* trigonal SnGeSi(11-20) (P3m1), H-capped slab of thickness 8.3 Å: r2SCAN EA 3.3 eV
* Zn3CdSn2O8 (Pm): PBEsol volume 12 Å³/atom
* 2H-molybdenum(IV) sulfide, neutral interstitial H atom, (0001)-oriented, in-plane biaxial strain of +2.4%, supercell size 24 atoms: PBE+D3(BJ) maximum atomic displacement in the host lattice 0.054 Å
* trigonal HfNb2CN2(10-10) (P-3m1), 10.9 Å thick: MACE-MPA-0 (machine-learned potential) surface energy σ 2.2 J/m²
* PdNiSi (Amm2), (010) surface, 5.6 Å film: r2SCAN DOS near E_F (about ±0.2 eV) 0.380 states/eV per atom
* rutile SnO2 (P42/mnm), (110) surface, 13.5 Å film: r2SCAN ionization energy 7.8 eV [measured: SnO2 (rutile, P42/mnm): ionisation energy = 8.5 eV]
* CuAl2-type chromium diantimonide (I4/mcm): MACE-MPA-0 (machine-learned potential) volume 21 Å³/atom [measured: CrSb2 (Pnnm): volume = 22.59 Å³/atom (diffraction)]
* tetragonal platinum monosulfide(101), 18.3 Å thick: PBEsol EA 5.2 eV
* β-aluminum trifluoride, neutral F monovacancy (site 4 of 4), supercell of 24 atoms, under fluorine-rich conditions: PBE ΔE_f 6.7 eV
* rhombohedral CdHg3Zn4Se8 (R3m): PBE highest Γ-point phonon frequency of the simulation cell 195.5 cm-1, ΔH_mix relative to CdZnSe2 (R3m) and HgZnSe2 (R3m) 0.558 meV/atom
* trigonal Zn2SeTe (P3m1), neutral Te monovacancy, 36-atom simulation cell, with respect to the elemental phases: MACE-MPA-0 (machine-learned potential) ΔE_f 3.0 eV
* WSSe (Cm), sheet, 1 layer: PET-OMat-S+D3(BJ) (machine-learned potential) energy of cleavage 0.5 J/m²